formula  space group  case  experiment  functional  remark  result
stannite Cu2HgGeS4  -  under biaxial strain of -1% in the (110) plane  unstrained Cu2HgGeS4 (I-42m): volume 19.84 Å³/atom (diffraction)  PET-OMAD-S (machine-learned potential)  -  volume per atom 19.2 Å³ per atom
Pt2RhZn  Pmm2  -  -  WC  -  near-Fermi-level density of states (DOS, window half-width ≈ 0.2 eV) 1.274 states/eV per atom; average vF 2.480 10⁵ m/s
Ga3B2As4Sb  Cm  -  -  PET-MAD-S 1.6 (machine-learned potential)  -  lowest zone-centre optic mode frequency (negative when imaginary) 70.13 cm⁻¹
YMn2Si2  I4/mmm  -  -  HSE06 hybrid DFT  doubtful  lowest zone-centre optic mode frequency (negative when imaginary) 154.0 cm⁻¹
Li3InMn4Sn4  I4mm  -  -  HSE06 hybrid DFT  -  near-Fermi-level density of states (DOS, window half-width ≈ 0.4 eV) 0.284 states/eV per atom; degree of spin polarisation around EF 28.29 %; largest local spin magnetic moment μ_spin 4.444 μ_B
Zn8AgAu  P2/m  -  -  BEEF-vdW  -  volume per atom 16.5 Å³ per atom
cubic perovskite CsMgCl3  -  -  -  BLYP  -  bulk modulus B 28 GPa
TaWIr10  C2/m  -  -  r2SCAN+rVV10  -  near-Fermi-level density of states (DOS, window half-width ≈ 0.4 eV) 0.586 states/eV per atom
NbW2Mo9  Immm  -  -  HISS  -  volume per atom 15.6 Å³ per atom
MgScPtRh  F-43m  -  -  DFT (PBEsol)  -  lowest zone-centre optic mode frequency (negative when imaginary) 135.0 cm⁻¹; electron-phonon mass enhancement parameter λ 0.159; electron mean free path λ (300 K) 20.05 nm
TiPt2Se6  P-3m1  -  -  PBEsol+DMFT  -  largest persistent d-electron local moment in the paramagnet 0.105 μ_B; instantaneous d-shell moment (maximum over sites) 1.463 μ_B; quasiparticle mass enhancement factor m*/mb 1.102
Lu2O2Se  P-3m1  in the Y2O2Se lattice  -  HSE06 hybrid DFT  -  computed band gap 2.80 eV
PbCdSn2Se4  C2/m  -  -  HISS+SOC  -  computed direct band gap 0.900 eV; hole effective mass (harmonic mean over directions) 0.154 m₀
K2TlAsBr6  R3  -  -  DSH  -  computed band gap 3.02 eV
Nb6BiSb  Pm-3  -  -  DFT-LDA  -  volume per atom 17.8 Å³ per atom
Ga2Al2Te5Se  Cm  -  -  HSE06+D3(BJ)  -  hole effective mass (harmonic mean over directions) 0.377 m₀; largest normal-mode wavenumber at the simulation cell's Brillouin-zone center 314.1 cm⁻¹; GaAlSe3–GaAlTe3 mixing energy (Cmc21 endmembers as reference) 11.51 meV atom⁻¹